At the r2SCAN level, B20 PtAl (space group P2₁3, no. 198) shows a density of states within about 0.2 eV of the Fermi level of 0.197 states/eV per atom.
According to r2SCAN, LiPt2 (space group Fd-3m) (remark: doubtful) has a density of states within about 0.2 eV of the Fermi level of 0.367 states/eV per atom.
At the vdW-DF3-opt2 level, La₅Ag₄Sn (space group P4/mmm, no. 123) (strained +3.38% in shear between [110] and [001]) shows a density of states within about 0.2 eV of the Fermi level of 1.070 states/eV per atom.
According to r2SCAN, Zr4InGaC2 (space group R-3m) has a density of states within about 0.2 eV of the Fermi level of 0.295 states/eV per atom.
At the HSE06 level, Ga₃PAs₂ (space group Immm, no. 71) shows a density of states within about 0.2 eV of the Fermi level of 0.457 states/eV per atom.
According to r2SCAN, IrGe (space group Pnma, no. 62) (under 12 GPa pressure) has a density of states within about 0.2 eV of the Fermi level of 0.466 states/eV per atom.
According to HSE12s, Au₄Ag₂Cd₃ (space group C2/m, no. 12) ((010) in-plane biaxial strain of -1.6%) has a density of states within about 0.2 eV of the Fermi level of 0.255 states/eV per atom.
According to PBEsol+SOC, B20-type MnGe (all spins aligned parallel) has a density of states within about 0.2 eV of the Fermi level of 0.664 states/eV per atom, a largest spin moment on one atom of 1.999 μB and a largest orbital moment on one atom, in size of 0.031 μB. In the lab, MnGe (B20 cubic, P213) shows an ordered moment of 1.83 μB (for Mn, 10 K, neutron powder diffraction).
According to r2SCAN, Ni3Sn-type Ni₃In (uniaxial strain ε = -0.8% along [0001]) has a density of states within about 0.2 eV of the Fermi level of 0.826 states/eV per atom, a spin polarisation near the Fermi level of -59.66 %, a largest spin moment on one atom of 0.318 μB, an energy relative to the unstrained cell of 0.583 meV/atom and a uniaxial stress, positive in tension of -1.978 GPa.
At the PBEsol level, ScTiMn4 (space group F-43m) (spins parallel) shows a density of states within about 0.2 eV of the Fermi level of 1.253 states/eV per atom, a spin polarisation near the Fermi level of 33.65 % and a largest spin moment on one atom of 0.448 μB.
According to r2SCAN, Mg₄PdCu₂ (space group R3̄m, no. 166) has a density of states within about 0.2 eV of the Fermi level of 0.346 states/eV per atom, a shear modulus (Hill average) of 31.58 GPa, a Young's modulus (Hill average) of 81.72 GPa, an elastic constant C11 of 111.7 GPa, an elastic constant C12 of 55.53 GPa and an elastic constant C13 of 40.82 GPa.
At the HSE06 level, ZrTa3C4 (space group Pm-3m) (on the lattice of Ta3MoC4) shows a density of states within about 0.2 eV of the Fermi level of 0.211 states/eV per atom.